compound; space group; system; method; remark; top optical phonon [cm⁻¹]; measured
Al2YTiO6; P-3m1; -; SevenNet-0 (machine-learned potential); without LO-TO splitting; 671; -
Rb2SbNbO6; Fm-3m; -; GGA-PBEsol; without LO-TO splitting; 798; -
MgSb2O6 (magnesium antimonate); Cmmm; -; MACE-MPA-0 (machine-learned potential); without LO-TO splitting; 757; -
cubic cesium hexafluoroaluminate; -; +2% uniaxial strain along [111], other dimensions held; r²SCAN; without LO-TO splitting; 556; -
NaTl-type CdLi; Fd-3m; -; GGA-PBEsol; without LO-TO splitting; 335; -
InScY2N4; R3m; -; GGA-PBEsol; without LO-TO splitting; 586; -
AlSc3C; Pm-3m; on the lattice of Ti3AlC; SevenNet-l3i5 (machine-learned potential); without LO-TO splitting; 514; -
ordered Ge0.625Si0.375; P3m1; -2.4% uniaxial strain along [0001]; GGA-PBEsol; without LO-TO splitting; 474; -
CsCl-type AgLi; Pm-3m; +1% uniaxial strain along [110]; vdW-DF-C09; without LO-TO splitting; 373; -
Al2GeSiO7; Cm; -; r²SCAN; without LO-TO splitting; 1125; -
ordered Hf0.25Zr0.75S2; Amm2; -; SevenNet-l3i5 (machine-learned potential); without LO-TO splitting; 359; -
SbBiSe2Te; R3m; -; r²SCAN+D3(BJ); without LO-TO splitting; 183; highest zone-centre phonon = 186.6 cm⁻¹ (5 K, polarised Raman scattering)
Al2Li3Sb2; C2/m; -; SevenNet-0 (machine-learned potential); "doubtful: it relaxed to a cell whose proportions differ from the given one's by over 8%; without LO-TO splitting"; 385; -
Ga2YN3; P-3m1; on the lattice of YSc2N3; PET-MAD-S 1.6+D3(BJ) (machine-learned potential); without LO-TO splitting; 592; -
CdCu3O4; Pm-3m; -; revPBE; without LO-TO splitting; 553; -
Al2PAs; R3m; +1.5% uniaxial strain along [0001]; GGA-PBE; without LO-TO splitting; 399; -